DFT results

Ta3Ru2Rh2Co5 (Pmm2) (+3% biaxial strain parallel to (001)) was studied in MACE-MPA-0 (machine-learned potential), where its atomic volume equals 14 Å³ per atom.
Within LDA, TiInN2 (P4/mmm) is found to have an atomic volume of 11 Å³ per atom.
GeScGaSe4 (I-4m2) was studied in PET-OMat-S (machine-learned potential), where its atomic volume equals 23 Å³ per atom.
Li3V4FeO12 (C2) was studied in PBE+U, where its atomic volume equals 12 Å³ per atom.
cubic CaMoO3 was studied in PBE, where its atomic volume equals 12 Å³ per atom. Experiment gives CaMoO3 (Pnma) a volume of 11.84 Å³/atom (diffraction).
Within PBEsol, MgCd3Hg3Te7 (R3m) (+2% biaxial strain parallel to (0001)) is found to have an atomic volume of 35 Å³ per atom.
Within PBEsol, TiGeSiO6 (P2) (-3.6% [001] uniaxial strain) is found to have an atomic volume of 17 Å³ per atom.
Zn4SSe3 (P1) (Cm order with 42% unlike pairs) was studied in PBEsol (remark: doubtful: it relaxed to a cell whose proportions differ from the given one's by over 8%), where its atomic volume equals 22 Å³ per atom.
Within PBEsol, Ge3Si (Pmn21) (+0.75% [001] uniaxial strain) is found to have an atomic volume of 22 Å³ per atom.
Within PET-MAD-S 1.6 (machine-learned potential), titanium dioxide (P42/nmc) is found to have an atomic volume of 10 Å³ per atom. As measured, TiO2 (P42/mnm) has a volume of 10.41 Å³/atom (diffraction).
Mn5ZnO8 (F-43m) was studied in PBE+U, where its atomic volume equals 12 Å³ per atom.
Within PET-OMat-S (machine-learned potential), MgHgSeTe (P3m1) is found to have an atomic volume of 32 Å³ per atom.
Within PBE+U, CoNi5O8 (F-43m) is found to have an atomic volume of 10 Å³ per atom.
In2GaP3 (P3m1) (+1% biaxial strain in the (0001) plane) was studied in PET-OMat-S (machine-learned potential), where its atomic volume equals 25 Å³ per atom.
Within PBEsol, InGa2AsSb2 (Cm) (+0.8% uniaxial strain along [100]) is found to have an atomic volume of 29 Å³ per atom.
Within LDA, TiReFeNi (P4mm) is found to have an atomic volume of 12 Å³ per atom.
Within PBEsol, Pt3PdSi4 (Pm) is found to have an atomic volume of 15 Å³ per atom.
Within r²SCAN, PdPtS2 (P-3m1) is found to have an atomic volume of 17 Å³ per atom.
HfZrNb2O8 (Amm2) (+1% biaxial strain parallel to (001)) was studied in r²SCAN, where its atomic volume equals 11 Å³ per atom.
Within r²SCAN, Ca2ZnN2 (I4/mmm) (+2.4% [110] uniaxial strain) is found to have an atomic volume of 16 Å³ per atom. Measurements on unstrained Ca2ZnN2 (I4/mmm) find a volume of 16.26 Å³/atom (diffraction).
MgZn3O4 (P3m1) (+2% biaxial strain parallel to (0001)) was studied in PBEsol, where its atomic volume equals 12 Å³ per atom.
hcp cadmium (P63/mmc) was studied in CHGNet 0.3.0 (machine-learned potential), where its atomic volume equals 23 Å³ per atom. When Cd (P63/mmc) is measured, the volume is 21.59 Å³/atom (diffraction).
Within PET-MAD-S 1.6 (machine-learned potential), BaTiTe3 (P63/mmc) is found to have an atomic volume of 32 Å³ per atom.
Within PBEsol, Mg14AgSb (P-6m2) (-1% [0001] uniaxial strain) is found to have an atomic volume of 22 Å³ per atom.
Li2SrNb2O7 (Cmcm) (-1% [010] uniaxial strain) was studied in PET-MAD-S 1.6 (machine-learned potential), where its atomic volume equals 12 Å³ per atom. As measured, unstrained Li2SrNb2O7 (Cmcm) has a volume of 11.74 Å³/atom (diffraction).
Within PBE, Hg3S2Se (P3m1) (under an applied pressure of 6 GPa) is found to have an atomic volume of 26 Å³ per atom.
InNbO4 (Cmmm) was studied in PBEsol, where its atomic volume equals 12 Å³ per atom. When InNbO4 (P2/c) is measured, the volume is 11.96 Å³/atom (diffraction).
spinel LiTi2O4 (Fd-3m) (+4.5% biaxial strain in the (001) plane) was studied in PBEsol, where its atomic volume equals 11 Å³ per atom. When unstrained LiTi2O4 (Fd-3m) is measured, the volume is 10.55 Å³/atom (diffraction).
Co2Pd2Mn (R3m) (+1.2% biaxial strain parallel to (0001)) was studied in PBEsol, where its atomic volume equals 13 Å³ per atom.
Within PET-MAD-S 1.6 (machine-learned potential), MgZn5O6 (P3m1) (-1.5% [1-100] uniaxial strain) is found to have an atomic volume of 12 Å³ per atom.
Within GFN1-xTB (tight binding), Bi3SbSe6 (R3m) is found to have an atomic volume of 26 Å³ per atom.
Within PBEsol, InGa3N4 (P3m1) is found to have an atomic volume of 12 Å³ per atom.